First-principles data

| crystal | symmetry | system | functional | result | expt. |
|---|---|---|---|---|---|
| S1 Sb3 Y4 | Cmmm, #65 | neutral antimony monovacancy (VSb) (site 1 of 2), 32-atom supercell | DFT-r2SCAN | electronic density of states near the Fermi level (within about 0.4 eV) 0.346 states/eV per atom | - |
| Cu1 Ga5 Ti4 | P4/m, #83 | - | DFT-PBEsol | atomic volume 15 Å³ per atom | - |
| ordered Sn0.3Ge0.1Si0.6 | Cm, #8 | neutral germanium antisite on the silicon site (GeSi) (site 1 of 6), 30-atom supercell | DFT-HSE06 | theoretical largest energy gap near the Fermi level 0.351 eV; theoretical energy separation between the highest filled and lowest empty states 0.351 eV | - |
| wolframite-type scandium niobate | - | gadolinium replacing scandium (GdSc), site fraction 1/4 | DFT-HSE06 | theoretical largest energy gap near the Fermi level 5.141 eV; theoretical energy separation between the highest filled and lowest empty states 5.141 eV; total spin moment per cell 7 μ_B; max. atomic spin moment m_s 6.837 μ_B | undoped ScNbO4 (monoclinic wolframite-type, P2/c): band gap 4.8 eV (powder, UV-vis diffuse reflectance) |